Simulation summary

## La2CoGa8 [P4/mmm], +1% uniaxial strain along [100]
DFT-r2SCAN results
V/N: 19.8 Å^3/atom

## CaB2F8 [P-3m1], -0.8% (0001) biaxial strain
DFT (LDA) results
remark: doubtful: it relaxed to a cell whose proportions differ from the given one's by over 8%
V/N: 10.5 Å^3/atom
measured: unstrained CaB2F8 (Pbca): volume = 12.56 Å³/atom (diffraction)

## La2Y2PtCu3 [Pmm2], 50% unlike-species pairs, Pmm2 ordering
DFT-PBEsol results
V/N: 22.6 Å^3/atom

## manganese aluminum [Pm-3m], uniaxial strain ∥ [111]: -1.5%
DFT-PBEsol results
V/N: 12.3 Å^3/atom

## La2BiAs [P4/mmm], under 1 GPa pressure
DFT-r2SCAN results
V/N: 32.9 Å^3/atom

## ordered FeIn0.2Al0.8 [P4/mmm]
SevenNet-l3i5 (machine-learned potential) results
V/N: 12.7 Å^3/atom

## IrNi5 [C2/m]
PET-OMat-S (machine-learned potential) results
V/N: 11.5 Å^3/atom

## Cu2BiSbS2H4 [Amm2]
DFT-r2SCAN results
V/N: 16.5 Å^3/atom

## MgCu4Sn [F-43m], uniaxial strain ∥ [001]: -1.5%
DFT-PBEsol results
V/N: 14.0 Å^3/atom

## lanthanum orthotantalate [Pbca], +1.2% (001) biaxial strain
DFT-HSE06 results
V/N: 14.0 Å^3/atom
measured: unstrained LaTaO4 (Pbca): volume = 13.66 Å³/atom (diffraction)

## ordered NiZr0.5Ti0.5 [C2/m], under 7.5 GPa pressure
EAM (force field) results
remark: doubtful: it relaxed to a cell whose proportions differ from the given one's by over 8%
V/N: 14.2 Å^3/atom

## Fe3Co2Ni7 [C2], -2% (001) biaxial strain
PET-OMat-S (machine-learned potential) results
V/N: 10.6 Å^3/atom